Computed values

In experiments on bulk GeS (Pnma), the smallest direct gap is 1.59 eV (single crystal, 295 K, photoreflectance). A (11-20)-oriented surface of germanium monosulfide [R3m] (3.8 Å film) was studied in HSEsol (remark: doubtful: the cells may differ in a second way, such as a distortion that only some of them made, so their differences needn't come from the stated change), where its calculated Eg (direct) equals 2.192 eV.
As measured, Na3Bi (bilayer (two triple layers), (001) oriented, P63/mmc) has a band gap of 0.41 eV (few layers, film, 2 layers, 5 K, scanning tunnelling spectroscopy). hexagonal sodium bismuthide [P6_3/mmc] was studied in LAK (remark: doubtful: the gap is so narrow that the bands may be crossed or inverted), where its calculated Eg (direct) equals 0.060 eV.